Calculations on SnIn2S2Te2 (space group R3m) with rVV10 yield an a of 4.148 Å, a cell parameter along the c axis of 39.59 Å, a density ρ of 5.637 g/cm^3 and an average nearest-neighbor distance of 2.857 Å.
With PET-OMAD-S (machine-learned potential), we obtain for Nb3MoW (space group Cmcm) a compression modulus of 193 GPa.
Calculations on Ba4Ag3AuSb4 (space group C2) with MS-PBEl (remark: doubtful: it includes the strain energy of another functional's geometry) yield a ΔEf of -0.85 eV per atom.
With r2SCAN+D4, we obtain for BaSiP2O8 (space group C2/m) (at a pressure of 6 GPa) (remark: without LO-TO splitting) a highest phonon wavenumber at q = 0 (without LO–TO splitting) of 1236 cm^-1.
Experiment gives unstrained SiS2 (I-42d) a volume of 21.34 Å³/atom (diffraction). With HSE06+D3, we obtain for CdI2-type SiS2 (space group P-3m1) (-1% uniaxial strain along [11-20]) a mean atomic volume of 18.2 Å3/atom.
With r2SCAN+rVV10, we obtain for CoSbS4 (space group C2/m) (on the lattice of CoAsS4) (remark: without LO-TO splitting) a highest phonon wavenumber at q = 0 (without LO–TO splitting) of 411 cm^-1.
Calculations on Sr2HfS4 (space group Pbam) (+0.5% uniaxial strain parallel to [010]) with GW (G0W0 from HSE06) yield a calculated smallest valence-to-conduction band gap at the same k-point of 2.956 eV.
Calculations on La2NiN2 (space group I4/mmm) with r2SCAN meta-GGA yield a ΔEf of -1.25 eV per atom.
With PET-OMat-S (machine-learned potential), we obtain for TiTa2Ir (space group P42/mmc) a ΔEf of -0.52 eV per atom.
Calculations on MgSc2Pd3 (space group P4/mmm) with DFT (PBEsol) yield an a of 3.283 Å, a cell parameter along the c axis of 9.379 Å, a density ρ of 7.121 g/cm^3 and an average nearest-neighbor distance of 2.792 Å.
Calculations on Hf2VSi2Ge (space group Cmmm) (using the Ti2VSi2Ge cell parameters) with HSE06 hybrid DFT (remark: without LO-TO splitting) yield a highest phonon wavenumber at q = 0 (without LO–TO splitting) of 443 cm^-1.
Calculations on Nb2TaRh (space group P4/mmm) with LAK yield a mean atomic volume of 17.7 Å3/atom.
With B1WC, we obtain for Ag2Al2STeSe2 (space group C2) (+0.5% biaxial strain in the (001) plane) a calculated bandgap energy of 2.19 eV.
As measured, unstrained LiI (Fm-3m) has a band gap of 6.0 eV. With rev-vdW-DF2, we obtain for LiI (space group P-3m1) (-1% uniaxial strain parallel to [1-100]) a calculated smallest valence-to-conduction band gap at the same k-point of 3.958 eV.
With r2SCAN meta-GGA, we obtain for HfCo2Si2 (space group I4/mmm) a density ρ of 8.960 g/cm^3, an average nearest-neighbor distance of 2.347 Å, an a of 3.699 Å, a cell parameter along the c axis of 9.547 Å and a mean distance between the cobalt site and the 4 closest atoms of 2.218 Å.
Calculations on Hf2WNi (space group P4/mmm) with r2SCAN meta-GGA yield a density ρ of 14.52 g/cm^3, an average nearest-neighbor distance of 2.806 Å, an a of 3.266 Å, a cell parameter along the c axis of 6.428 Å and a mean distance between the hafnium site and the 14 closest atoms of 3.000 Å.
Calculations on MgIn2GeN4 (space group I-42m) ((100)-plane biaxial strain: -0.5%) with r2SCAN meta-GGA (remark: without LO-TO splitting) yield a highest phonon wavenumber at q = 0 (without LO–TO splitting) of 698 cm^-1.
Calculations on In2BiSbSe4Te2 (space group Cm) with GW (G0W0 from r2SCAN) yield a calculated bandgap energy of 0.53 eV.
Calculations on TaPd2 (space group Cmcm) (-0.8% biaxial strain in the (001) plane) with HSE06 hybrid DFT (remark: doubtful) yield an E_strained − E_unstrained of 2.984 meV atom⁻¹ and a mean in-plane stress σ∥ (positive = tensile) of -3.905 GPa.
Calculations on Fe2RuCo3Ga6 (space group C2/m) with SOGGA11 (remark: doubtful: the cell and its end members may not have kept one structure) yield an alloy formation enthalpy from the P4/mmm parent compounds FeCoGa2 and RuCoGa2 of 3.088 meV atom⁻¹.
Calculations on NaMgAsO4 (space group I-4) with DFT (PBEsol) yield a ΔEf of -1.96 eV per atom.
With r2SCAN meta-GGA, we obtain for Y3N2 (space group P-3m1) a phonon contribution to the basal-plane electrical resistivity at 300 K of 20.78 μΩ cm, a phonon contribution to the c-axis resistivity at 300 K of 116.0 μΩ cm, a λ of 0.251 and an electron mean free path at 300 K of 8.635 nm.
With HSE06 hybrid DFT, we obtain for IrSi (space group P4/nmm) a calculated bandgap energy of 0.00 eV.
With mBEEF, we obtain for YZr3 (space group P-6m2) a mean atomic volume of 25.2 Å3/atom.
With DFT (PBEsol), we obtain for Sr2CdO3 (space group Imm2) an average electron effective mass of 0.31 m₀.
With HSE06 hybrid DFT, we obtain for Cs2AgRhCl6 (space group Fm-3m) (using the Cs2KRhCl6 cell parameters) a calculated smallest valence-to-conduction band gap at the same k-point of 2.304 eV.
Calculations on ZnBi2SnO6 (space group R3) with r2SCAN meta-GGA yield an εs of 33.1.
Calculations on AlB2-type MgB2 (space group P6/mmm) (+3% axial strain along [11-20] at fixed cross-section) with TPSS yield a density of states within about 0.2 eV of the Fermi energy of 0.237 states/eV per atom and an average vF of 8.174 10⁵ m/s.
Calculations on Au2ZrP2 (space group P-3m1) with DFT (PBEsol) yield a ΔEf of -0.45 eV per atom.
In the lab, InNbO4 (P2/c) shows a volume of 11.96 Å³/atom (diffraction). Calculations on InNbO4 (space group F-43m) with r2SCAN meta-GGA yield a mean atomic volume of 29.4 Å3/atom.
With r2SCAN meta-GGA, we obtain for In5Al3As8 (space group R3m) a minimum optical phonon frequency ω_min at the Γ point (imaginary modes negative) of 26.06 cm^-1, a Tr(κL)/3 at 300 K of 16.03 W/m-K, a κL perpendicular to c at 300 K of 18.82 W/m-K, a lattice thermal conductivity parallel to c (300 K) of 10.44 W/m-K and an average lattice thermal conductivity of the isotopically pure crystal at 300 K of 16.05 W/m-K.
Calculations on Zn2SSe (space group P3m1) (at a pressure of 1 GPa) with LDA+U yield a calculated smallest valence-to-conduction band gap at the same k-point of 1.925 eV.